Computed values

[DFT (r2SCAN)] CsAuI4O12 (C2, No. 5): formation energy = -0.45 eV per atom
[r²SCAN+rVV10, for the best-conducting or the mean polarisation] CaSiH (Cmcm): photon energy for an interband contribution of 1 to the imaginary permittivity (light polarized along the best-conducting direction or polarization-averaged) = 0.51 eV, energy of the lowest-lying plasmon mode for the most conducting or the mean polarization = 1.85 eV
[PBEsol, quasi-harmonic to first order] PdSmP (P63/mmc, No. 194): PBEsol mean coefficient of linear thermal expansion (CLTE) between 300 and 1000 K = 10.0 10⁻⁶/K, α_L (directional mean, 300 K, PBEsol) = 9.4 10⁻⁶/K, mode-averaged Grüneisen parameter at room temperature calculated with the PBEsol functional = 1.62, PBEsol thermal pressure coefficient at room temperature = 3.33 MPa/K
[DFT (PBEsol)] InCa2H2 (I4/mmm, No. 139): formation energy = -0.53 eV per atom
[DFT (r2SCAN)] LiMgPd (P4/nmm): volumetric mass density = 4.63 g/cm3, energy above the lowest-energy combination of other phases = 95 meV atom⁻¹, energy of cohesion = 2.85 eV per atom, total DOS at the Fermi energy = 0.30 per eV per atom
[PBEsol, of the electrons alone, at long wavelengths] Ti2KN3 (P-3m1, No. 164): refractive index = 3.303, refractive index anisotropy (Δn) = 1.241
[anisotropic Eliashberg theory in PBEsol] In2CuCa (Cmcm, No. 63): T_c (aniso. Eliashberg) = 0.0 K
[DFT (r2SCAN)] MAX-phase GaV2N: net spin moment = 0.00 Bohr magnetons per atom
[DFT (r2SCAN)] In2TeSe (R-3m, No. 166): formation energy = -0.45 eV per atom
[r²SCAN, static, by perturbation theory] BiPbLiF8 (I-4, No. 82): largest static nonlinear optical coefficient d for parallel polarisations = 5.07 pm/V, powder-averaged static SHG coefficient = 3.71 pm/V
[r²SCAN, from the optical spectrum] Al5PdMg3 (P-62m, No. 189): free-carrier plasma energy = 5.47 eV
[r²SCAN+rVV10] ScCa2LiSe4 (Cmmm, No. 65): ε_s = 29.4
[r²SCAN+rVV10 with independent particles and r²SCAN+rVV10's gap, at long wavelengths] BiTeI (P3m1): long-wavelength birefringence in the independent-particle approximation = 0.239, zero-frequency IPA refractive index n(0) = 3.45
[r²SCAN, from the Fermi surface] D022 TaAl3 (I4/mmm): mean free-carrier plasma frequency ω_pl = 1.88 eV
[DFT (r2SCAN)] La3HoO4Te2 (P4mm): average volume per atom = 21.5 Å^3/atom
[DFT (r2SCAN)] rhombohedral AlBiO3 (R3c, No. 161): max. k_t² = 35.6 %, maximum longitudinal piezoelectric strain coefficient = 70.1 pC/N, largest e_33 over all crystal orientations = 5.97 C/m², max. clamped-film piezoelectric constant e31,f = 6.40 C/m², maximum piezoelectric voltage constant g_33 = 84.9 mV m/N, (e31,f²/ε)_max = 45.1 GPa
[hybrid DFT (HSE06)] Zn2RbAsTe (P3m1, No. 156): average volume per atom = 28.2 Å^3/atom
[DFT (r2SCAN)] W4LuNa5O16 (P2/m, No. 10): net spin moment = 0.00 Bohr magnetons per atom
[DFT (PBE)] Ni2Sr (P4/nmm, No. 129): maximum magnetic moment on an individual atom = 0.32 μB, μ_0M_s = 0.00 T, abs(P(E_F)) = 0.0 %, ferromagnetic stabilization energy relative to the lowest competing magnetic order = -1 meV per magnetic atom
[DFT (PBE)] Al2ReLi2 (R-3m, No. 166): average volume per atom = 14.6 Å^3/atom
[HSE06 with spin-orbit coupling] defect chalcopyrite mercury gallium telluride: minimum direct gap minus fundamental gap from HSE06 with spin-orbit coupling = 0.00 eV, HSE06 band gap reduction due to spin-orbit coupling = 0.32 eV
[PET-OMAD, quasi-harmonic to first order (on a structure that the potential relaxed and DFT didn't)] Ca3Mg (Pm-3m): orientationally averaged coefficient of linear thermal expansion α at room temperature from a machine-learned interatomic potential = 26.1 10⁻⁶/K, average Grüneisen parameter at room temperature from a machine-learning potential = 1.34, axial thermal expansivity along a at room temperature using a machine-learned force field = 26.1 10⁻⁶/K, b-axis CTE at room temperature (ML potential) = 26.1 10⁻⁶/K, linear thermal expansion coefficient α_c at room temperature calculated with a machine learning interatomic potential = 26.1 10⁻⁶/K
[r²SCAN+rVV10] Rb3H3O (P2/m, No. 10): average volume per atom = 21.3 Å^3/atom
[r²SCAN+rVV10] CrLiS2 (P-3m1, No. 164): volumetric mass density = 3.30 g/cm3, energy above the lowest-energy combination of other phases = -81 meV atom⁻¹, energy of cohesion = 4.19 eV per atom; vs lab value: density = 3.26 g/cm³ (ordered NiAs type, X-ray density, X-ray diffraction)
[DFT (r2SCAN)] CdZn(SeCN)4 (zinc cadmium selenocyanate) (I-4, No. 82): average volume per atom = 22.1 Å^3/atom; vs lab value: volume = 21.24 Å³/atom (291 K, diffraction)
[derived from r²SCAN and from harmonic phonons (PBEsol)] Ti4CO2N (R-3m, No. 166): ρc_v (PBEsol, harmonic, 298 K) = 3.15 MJ/(m³·K)
[DD-RSH-CAM with spin-orbit coupling] Hg3Tl2Se4 (C2/c, No. 15): calculated DD-RSH-CAM E_g(min. direct) − E_g(fundamental) = 0.18 eV
[DFT (r2SCAN)] CuAlS2O8 (C2/m, No. 12): net spin moment = 0.00 Bohr magnetons per atom
[DFT (r2SCAN)] farringtonite Mg3(PO4)2 (P21/c): net spin moment = 0.00 Bohr magnetons per atom
[DFT (r2SCAN)] Ta9O25P (I-4, No. 82): volumetric mass density = 7.32 g/cm3, energy above the lowest-energy combination of other phases = -10 meV atom⁻¹, energy of cohesion = 7.22 eV per atom
[hybrid DFT (HSE06)] Cs2PdSe2 (Immm): calculated smallest direct gap = 2.39 eV
[DFT (r2SCAN)] LaRbO2 (R-3m, No. 166): ε_s = 19.4